Computed values

Sr2Cr2SiO7 (P21) / r2SCAN / net magnetization 0.0 μB/atom
PbSi4Ge5 (Cm) / PET-OMat-S (machine-learned potential) (remark: without LO-TO splitting) / maximum zone-center phonon frequency (no LO-TO splitting) 445 cm⁻¹
Ga3B3N5As (Cm), +2.4% uniaxial strain along [100] / r2SCAN / calculated minimum vertical band gap 0.727 eV
rhombohedral K2MnSi3O9 (R3, No. 146) / PBE+U / average volume per atom 14 Å³ per atom
tetragonal KCdSb (P4/nmm, No. 129), -3% biaxial strain in the (001) plane / LDA / strain energy 10.61 meV atom⁻¹ / mean in-plane stress σ∥ (positive = tensile) -1.952 GPa
tetragonal SrTiO3 (I4/mcm, No. 140), on the lattice of SrZrO3 / HSE06 / calculated minimum vertical band gap 2.853 eV [measured: unstrained SrTiO3 (perovskite, I4/mcm): band gap 3.26 eV (single crystal, 3 K, optical absorption)]
rhombohedral Ga4TeSe2S (R3m, No. 160), +1.5% biaxial strain in the (0001) plane / PBE+D3(BJ) / calculated bandgap energy 0.4 eV
monoclinic Ta2Mo2SeTe7 (Pm, No. 6) / r2SCAN+rVV10 / a-axis length 6.404 Å / b lattice parameter 3.514 Å / lattice constant c 13.71 Å / volumetric mass density 8.235 g cm⁻³ / mean nearest-neighbour distance 2.720 Å / conventional unit cell angle β 93.93 °